crystal & symmetry & system & method & remark & ω_max(Γ) [cm⁻¹] & observed \\
\hline
ordered In0.5Ga0.25Al0.25Se & C2, No. 5 & - & HSE06 hybrid DFT & without LO-TO splitting & 363 & - \\
ClGaTe & P21/m, No. 11 & - & PET-OMat-S+D3(BJ) (machine-learned potential) & without LO-TO splitting & 378 & - \\
2H-SnS2 & P-3m1 & +1.5% shear strain between [0001] and [11-20] & r²SCAN+D3(BJ) & without LO-TO splitting & 345 & unstrained SnS2 (P-3m1): highest zone-centre phonon 339 cm⁻¹ (single crystal, room-temperature far-infrared reflectivity) \\
CsO3RbSn2 & R-3m, No. 166 & - & DFT (PBEsol) & without LO-TO splitting & 673 & - \\
ordered Mg0.5Zn0.5Te & I-42d, No. 122 & - & r2SCAN meta-GGA & without LO-TO splitting & 260 & - \\
Sr2CdSb2 & Cmc21 & +1% uniaxial strain along [001], other dimensions held & r2SCAN meta-GGA & without LO-TO splitting & 150 & - \\
ordered Ba1.5Sr0.5AuO2I & Cm, No. 8 & - & DFT (PBEsol) & without LO-TO splitting & 586 & - \\
Al3As6Ga4P & R3m, No. 160 & uniaxial strain ∥ [0001]: +1.5% & HSE06 hybrid DFT & without LO-TO splitting & 409 & - \\
CuRhTe4 & P2/m, No. 10 & - & r2SCAN meta-GGA & without LO-TO splitting & 225 & - \\
ordered In0.25Al0.75Sb0.25As0.75 & P3m1, No. 156 & +3% (10-10) biaxial strain, out-of-plane dimension fixed & r2SCAN meta-GGA & without LO-TO splitting & 346 & - \\
GaAlO3 & R3m & at 0.5 GPa & rev-vdW-DF2 & without LO-TO splitting & 715 & - \\
zincblende aluminum antimonide & - & - & HSE06 hybrid DFT & without LO-TO splitting & 319 & highest zone-centre phonon 319 cm⁻¹ (infrared reststrahlen reflectivity) \\
ordered HgSe0.4Te0.6 & R3m, No. 160 & - & Stillinger-Weber (force field) & without LO-TO splitting & 206 & - \\
AgInMg2S4 & Cm, No. 8 & - & DFT (PBEsol) & without LO-TO splitting & 380 & - \\
InGa2BAs4 & R3m & - & GFN1-xTB (tight binding) & without LO-TO splitting & 595 & - \\
Mo8Ta & I4/mmm, No. 139 & at a pressure of 3 GPa & EAM (force field) & without LO-TO splitting & 257 & - \\
FePdPtTa & I-4m2, No. 119 & +2% (001) biaxial strain, out-of-plane dimension fixed & r2SCAN meta-GGA & without LO-TO splitting & 170 & - \\
CsO8S2Y & P-3m1, No. 164 & - & r²SCAN+D3(BJ)-ATM & without LO-TO splitting & 1290 & - \\
ordered NaSn0.5Ge0.5Te2 & Fmm2, No. 42 & - & DFT (PBEsol) & without LO-TO splitting & 219 & - \\
O1-nickel dioxide & P-3m1, No. 164 & uniaxial strain ∥ [1-100]: -1.6% & vdW-DF2 & doubtful: it relaxed to a cell whose proportions differ from the given one's by over 8%; without LO-TO splitting & 601 & - \\
CN3NbV3 & P3m1, No. 156 & - & DFT (PBEsol) & without LO-TO splitting & 723 & - \\
Cu4ScTiZr6 & I4mm, No. 107 & +2.4% (001) biaxial strain, out-of-plane dimension fixed & DFT (PBEsol) & without LO-TO splitting & 234 & - \\
H2Mg2O3 & P-3m1, No. 164 & uniaxial strain ∥ [11-20]: -3% & PET-OMAD-S+D3(BJ) (machine-learned potential) & without LO-TO splitting & 3747 & - \\
CdLaMgSc & F-43m, No. 216 & - & HSE06 hybrid DFT & without LO-TO splitting & 211 & - \\
cadmium metatantalate (CdTa2O6) & Imm2, No. 44 & - & r2SCAN meta-GGA & without LO-TO splitting & 940 & - \\
ordered Cd0.5Hg0.5Te & P-4m2, No. 115 & at a pressure of 8 GPa & PET-OMAD-S (machine-learned potential) & without LO-TO splitting & 196 & - \\
Hf3S2Se3Te & P3m1, No. 156 & - & rVV10 & without LO-TO splitting & 286 & - \\
titanium tetrafluoride (TiF4) & Fdd2, No. 43 & - & DFT (PBEsol) & without LO-TO splitting & 745 & - \\
F8MgY2 & C2/m, No. 12 & +3% [010] uniaxial strain, lateral dimensions fixed & r2SCAN meta-GGA & without LO-TO splitting & 614 & - \\
ordered Mg0.25Cd0.75S0.25Se0.75 & R3m, No. 160 & +2% (0001) biaxial strain, out-of-plane dimension fixed & r2SCAN meta-GGA & without LO-TO splitting & 294 & - \\
Cd5MgSSe5 & R3, No. 146 & - & r2SCAN meta-GGA & without LO-TO splitting & 282 & - \\
Zn2Ga3AlO8 & R-3m & +3% biaxial strain in the (0001) plane, other dimensions held & r2SCAN meta-GGA & without LO-TO splitting & 671 & - \\